Calculated properties

F$_6$PdPt [No. 148] | r²SCAN | volume per atom: 13.1 A^3/atom [experiment: volume 13.11 Å³/atom (diffraction)]
Si: silicon with 3 B and 1 Ga added, and 3 Si removed, structure f10979 | PBEsol | E − E$_{initial}$: -0.71 eV
La3SbSe3 [Cc], start: r²SCAN | GW (G₀W₀@r²SCAN) | calculated band gap: 1.50 eV
InMgPt [No. 189] | r²SCAN | volume per atom: 19.1 A^3/atom
Ir$_2$Sb$_2$ThZr [No. 160] | HSE | calculated smallest valence-to-conduction band separation at the same k-point: 1.37 eV
CsH$_3$Li$_2$O$_3$ [No. 11] | r²SCAN | theoretical density: 3.22 g/cm³ | energy relative to competing phases: -22 meV per atom | cohesive energy per atom: 3.74 eV atom⁻¹
AcF$_6$Y [No. 174] | an estimate of Ce³⁺'s light (PBEsol ΔSCF and a learned potential's force constants) | estimated Stokes shift of the Ce³⁺ emission: 0.27 eV | predicted full width at half maximum of each of the two Ce³⁺ emission sub-bands at 300 K: 204 meV
cubic BaZrO3 [Pm-3m] | r²SCAN+U, scaled to measurement | Mn⁴⁺ R-line energy (r²SCAN+U): 1.83 eV
Ba3Ni2F14 [C2/m] | r²SCAN, on the structure from r²SCAN+U | ε$_∞$ (r2SCAN): 2.86
aluminum-doped 4H-SiC with a doping concentration of 10^19 cm⁻³, grown at 2200 °C and anion share 1 | r²SCAN | log10 hole carrier concentration (cm-3): 18.25 | acceptor depth: 0.160 eV | log₁₀ of the solute saturation concentration in cm⁻³: 20.65 | μ − μ$_{sat}$: -1.45 eV
GaGe$_3$LaRh$_6$ [No. 38] | r²SCAN | volume per atom: 15.8 A^3/atom
PbS$_2$ [No. 166] | r²SCAN+rVV10 | calculated smallest valence-to-conduction band separation at the same k-point: 0.36 eV
Au$_2$Ca [No. 74] | GGA-PBE | magnetic moment: 0.00 μ_B/atom
Ga$_5$Rh$_4$ [No. 12] | r²SCAN | calculated band gap: 0.00 eV
Cl$_2$FNbO [No. 63] | r²SCAN+rVV10 | volume per atom: 21.9 A^3/atom
H/Si$_3$Ge$_2$/H stack (strain +1%, 6e12 electrons/cm²) | r²SCAN | Stark-induced change in the band gap: -179 meV